Simulation summary

gallium (010) surface [Cmce], film thickness 15.3 Å / PW91 (remark: doubtful) / density of states within about 0.2 eV of the Fermi level: 0.478 states/eV per atom
γ-Y2Si2O7 [P21/c], (010) surface, 16.2 Å film / DFT-PBEsol / ionization energy: 6.54 eV
ScSb3SeTe5 [Cm], sheet, 1 layer / SevenNet-0+D3(BJ) (machine-learned potential) / cleavage energy: 0.40 J/m²
ordered InP$_{0.5}$Sb$_{0.5}$ [R$\bar{3}$m] / DFT-PBE / density of states within about 0.2 eV of the Fermi level: 0.488 states/eV per atom / mean Fermi velocity: 7.866 10⁵ m/s
gallium oxide, (100) surface slab, approximately 12 Å thick, with Al on the outermost Ga sites / DFT-PBEsol / mean distance to the nearest neighbour: 1.856 Å / height between the outermost atoms: 9.875 Å / distance from a replaced site to the nearest atom of the rest of the film: 1.810 Å
InGa$_2$Sb$_3$ (010) surface [Cm], film thickness 6.7 Å / DFT-PBEsol / electron affinity: 4.52 eV
PdNiAl$_3$ [P3m1], neutral Al self-interstitial, 30-atom cell, chemical potentials of the pure elements / revPBE (remark: doubtful: it includes the strain energy of another functional's geometry) / formation energy: 0.75 eV
4H-silicon carbide / r²SCAN+D4 / theoretical widest gap near the Fermi level: 2.601 eV / theoretical gap between filled and empty levels: 2.601 eV; vs measured: band gap = 3.23 eV (4H, 300 K)
TiTaRu$_4$Al$_2$ (11$\bar{2}$0) surface [R$\bar{3}$m], film thickness 6.4 Å / DFT-PBEsol / mean distance to the nearest neighbour: 2.557 Å / distance between the film's outermost nuclei: 4.526 Å / shortest distance between two atoms: 2.519 Å
scandium aluminate (11$\bar{2}$0) surface [R3c], film thickness 7.7 Å / DFT-PBE / mean distance to the nearest neighbour: 1.886 Å / distance between the film's outermost nuclei: 6.708 Å / shortest distance between two atoms: 1.809 Å
spinel ZnCr$_2$Se$_4$ / DFT-PBE / magnetic moment: 0.86 μB per atom; vs measured: saturation moment per atom = 0.8571 μB (spinel, 2 K, magnetisation)
zinc-blende ZnS / PBE+U+D3(BJ) / highest zone-centre vibration of the computed cell: 324.7 cm⁻¹
Hg2SSe [P3m1] / DFT-PBE / volume: 28.9 Å³ per atom
WSSe [P$\bar{3}$m1], 2D slab, layer count 4 / DFT-PBE / ionization energy: 4.40 eV
SnSi2S6 [C2] / MACE-MPA-0 (machine-learned potential) / bulk modulus: 25 GPa
AgAl$_5$ [P2/m] / DFT (LDA) / lowest optical phonon at the zone centre (negative if imaginary): 82.17 cm⁻¹
WTiSi$_2$ (010) surface [P$\bar{6}$m2], film thickness 7.4 Å / BLYP / work function: 3.63 eV
Cs$_2$AgGaCl$_6$ (11$\bar{2}$0) surface [P$\bar{3}$m1], film thickness 11.1 Å / MACE-MPA-0 (machine-learned potential) / surface energy: 0.13 J/m²
SiGe$_2$N$_4$ (010) surface [P2$_1$/m], film thickness 7.6 Å / WC (remark: doubtful: it includes the strain energy of another functional's geometry) / surface energy: 2.32 J/m²
zinc-blende CdS [F-43m] / MACE-MPA-0 (machine-learned potential) / volume: 26.3 Å³ per atom; vs measured: volume = 24.81 Å³/atom (diffraction)
Cd2ZnS2Se [I-4m2], (100) surface, 6.1 Å film / rev-vdW-DF2 / theoretical band gap: 1.52 eV
Y$_3$FeCu [P6$_3$/m] / DFT-PBEsol / density of states within about 0.4 eV of the Fermi level: 1.095 states/eV per atom / spin polarisation near the Fermi level: -11.85 % / largest spin moment on one atom: 0.883 μB / energy of mixing from Y3Cu2 and Y3Fe2 in the P63/m structure: 31.03 meV/atom
TiRhCoAl (110) surface [P4mm], film thickness 4.2 Å / DFT-PBE / density of states within about 0.2 eV of the Fermi level: 0.765 states/eV per atom
ordered Sc$_{0.75}$In$_{0.25}$N (010) surface [C2/m], film thickness 8.1 Å / DFT-PBE / ionization energy: 3.77 eV
Li$_4$Ag$_2$PbBi (11$\bar{2}$0) surface [R3m], film thickness 7.1 Å / PBE+D3(BJ) / work function: 4.03 eV
SnGe$_2$Si$_9$ [Cm] / PET-OMAD-S (machine-learned potential) / formation energy: 0.04 eV per atom
magnesium metagermanate [C2/m] / DFT-r2SCAN (remark: doubtful: it includes the strain energy of another functional's geometry) / formation energy: -2.39 eV per atom; vs measured: MgGeO3 (phase not stated): formation enthalpy = -1208.3 kJ/mol (298 K)
B2PN [Cm] / MACE-MPA-0 (machine-learned potential) / bulk modulus: 176 GPa
ordered Hf$_{0.5}$Ti$_{0.5}$B$_2$ [P6/mmm], neutral B vacancy, 24-atom host supercell / DFT-PBEsol / density of states within about 0.4 eV of the Fermi level: 0.250 states/eV per atom
germanium telluride [Ibam], 2D slab, layer number N = 1 / rev-vdW-DF2 / formation energy: 0.12 eV per atom
ordered In$_{0.5}$Ga$_{0.5}$P$_{0.5}$As$_{0.5}$ [P3m1], neutral As vacancy (next to 3 Ga and 1 In), 32-atom host supercell / DFT-PBE / mean outward shift of the defect site's first shell of neighbours: -0.068 Å / largest shift of a host atom: 0.625 Å
hcp cobalt (10$\bar{1}$0) surface [P6$_3$/mmc], film thickness 13.0 Å / DFT-PBE / density of states within about 0.2 eV of the Fermi level: 0.947 states/eV per atom / spin polarisation near the Fermi level: -66.99 % / largest spin moment on one atom: 1.799 μB